Simulation summary

| formula | space group | system | theory | remark | volume [Å³/atom] | experiment |
|---|---|---|---|---|---|---|
| Mo3SnS5Se3 | P3m1 | - | PET-OMAD-S+D3(BJ) (machine-learned potential) | - | 18.1 | - |
| PtCoO2 | R-3m | -2.25% biaxial strain in the (0001) plane | DFT (PBE) | - | 10.2 | - |
| monoclinic InAgO | #12 | - | SevenNet-0 (machine-learned potential) | - | 20.0 | - |
| rhombohedral YSc3InN5 | #160 | - | PET-OMat-S (machine-learned potential) | - | 12.4 | - |
| cubic Ga8P7As | #216 | +1.5% biaxial strain parallel to (111) | DFT (PBE) | - | 21.7 | - |
| tetragonal BaTiO3 | - | -2.4% axial strain in the [110] direction | DFT (PBEsol) | - | 12.7 | unstrained BaTiO3 (P4mm): volume = 12.86 Å³/atom (diffraction) |
| trigonal Sc3B5N8 | #156 | - | r2SCAN+D3(BJ) | - | 10.0 | - |
| fcc Ir | #225 | - | DFT-LDA | doubtful | 13.8 | volume = 14.15 Å³/atom (diffraction) |
| trigonal Ta4WS8 | #164 | - | PBE+D3(BJ) | - | 17.2 | - |
| ideal β-cristobalite SiO2 | - | -2.4% axial strain in the [111] direction | DFT-LDA | - | 16.8 | unstrained SiO2 (Fd-3m): volume = 15.04 Å³/atom (diffraction) |
| InGaO3 | P63/mmc | -0.8% biaxial strain in the (0001) plane | PET-MAD-S 1.6 (machine-learned potential) | - | 11.4 | unstrained InGaO3 (P63/mmc): volume = 11.42 Å³/atom (diffraction) |
| trigonal CdZn3Te4 | #156 | +2.4% biaxial strain parallel to (0001) | bond-order (force field) | - | 29.8 | - |
| orthorhombic KNaNiF4 | #42 | -0.5% biaxial strain parallel to (001) | CHGNet 0.3.0 (machine-learned potential) | - | 14.5 | - |
| BaSrZr2O6 | P4/mmm | - | MACE-MPA-0 (machine-learned potential) | - | 15.1 | - |
| trigonal Sb2AlNP2 | #156 | - | DFT (PBE) | - | 23.8 | - |
| monoclinic In2GaAl3N6 | #8 | -3.6% biaxial strain parallel to (001) | MACE-MPA-0 (machine-learned potential) | - | 11.8 | - |
| monoclinic In2ScGa2AlN6 | #8 | - | MACE-MPA-0 (machine-learned potential) | - | 13.3 | - |
| orthorhombic TaSbO5 | #63 | - | DFT (PBE) | - | 14.1 | - |
| Mo2SeTe3 | P3m1 | - | rev-vdW-DF2 | - | 24.0 | - |
| pyrochlore Lu2Ti2O7 | - | - | r2SCAN meta-GGA | - | 11.4 | - |
| rhombohedral Hf2CoNiSi2 | #160 | +1% axial strain in the [0001] direction | DFT (PBEsol) | - | 15.7 | - |
| theta-Al2O3 | - | +1% axial strain in the [010] direction | DFT (PBEsol) | - | 9.5 | unstrained Al2O3 (C2/m): volume = 9.37 Å³/atom (diffraction) |
| monoclinic AlIn2GaN2As2 | #3 | - | MACE-MPA-0 (machine-learned potential) | - | 18.8 | - |
| tetragonal WMo5 | #123 | -1.6% axial strain in the [001] direction | DFT (PBEsol) | - | 15.3 | - |
| cubic Ag2O | Pn-3m | - | MS2 | - | 17.6 | volume = 17.98 Å³/atom (diffraction) |
| hexagonal ZrBeSi | #194 | -2% biaxial strain parallel to (11-20) | DFT (PBEsol) | - | 13.8 | - |
| TaNb2N3 | Amm2 | -2% uniaxial strain along [100] | MACE-MPA-0 (machine-learned potential) | - | 10.8 | - |
| orthorhombic Co3PtSi8 | #65 | - | DFT (PBEsol) | - | 13.2 | - |
| rhombohedral Ba3WO6 | #148 | - | PET-MAD-S 1.6+D3(BJ) (machine-learned potential) | - | 18.2 | - |
| hexagonal WAl | #187 | - | DFT (PBE) | - | 15.7 | - |
| K3NaCr2O8 | P-3m1 | - | r2SCAN meta-GGA | - | 15.7 | volume = 15.97 Å³/atom (diffraction) |
| cubic Ba2LaTaO6 | #225 | - | DFT (PBEsol) | - | 16.2 | - |